Computed values

[MACE-MPA-0 (machine-learned potential)] Sr₃Mn₂FeO₉ [P3m1, trigonal]: bulk modulus = 132 GPa
[PET-MAD-S 1.6 (machine-learned potential)] Ti2TaNb5 [P42/mmc]: bulk modulus = 119 GPa
[PET-MAD-S 1.6 (machine-learned potential)] La₆As₂SbBi₃ [C2/m, monoclinic]: bulk modulus = 47 GPa
[SevenNet-0 (machine-learned potential)] MnIrCoAl [P4222]: bulk modulus = 201 GPa
[PET-OMat-S (machine-learned potential)] SrLi2Cu [Cmcm]: bulk modulus = 22 GPa
[DFT-HSE06] SrAuZn₂Ga [I4mm, tetragonal]: bulk modulus = 61 GPa
[DFT-PBEsol] Pt₄Cd₃Al [I4/mmm, tetragonal], on the lattice of Pt4Zn3Al: bulk modulus = 342 GPa
[MACE-MPA-0 (machine-learned potential)] BaCuGe2 [R-3m]: bulk modulus = 50 GPa
[rVV10] As [C2/m, monoclinic] (remark: doubtful: it relaxed to a cell whose proportions differ from the given one's by over 8%): bulk modulus = 41 GPa [experiment: As (R-3m): bulk modulus 41.2 GPa (single crystal, single-crystal X-ray diffraction in helium at room temperature)]
[MACE-MPA-0+D3(BJ) (machine-learned potential)] HgInBr₄ [P1̄, triclinic]: bulk modulus = 10 GPa
[DFT-PBEsol] CaBiPO₆ [P312, trigonal]: bulk modulus = 111 GPa
[DFT-HSE06] SrCaNI [R3m, rhombohedral]: bulk modulus = 49 GPa
[SevenNet-0 (machine-learned potential)] ScPt₂Ga₇ [I4/mmm, tetragonal]: bulk modulus = 88 GPa
[DFT-HSE06] Hg₂SiSe₄ [I4̄2m, tetragonal], on the lattice of Hg2SiS4: bulk modulus = 50 GPa
[PET-OMat-S (machine-learned potential)] Ti4PdCu [Cmmm]: bulk modulus = 124 GPa
[DFT-r2SCAN] Fe₃Mo [Pm3̄n, cubic], on the lattice of CrFe3 (remark: doubtful): bulk modulus = 243 GPa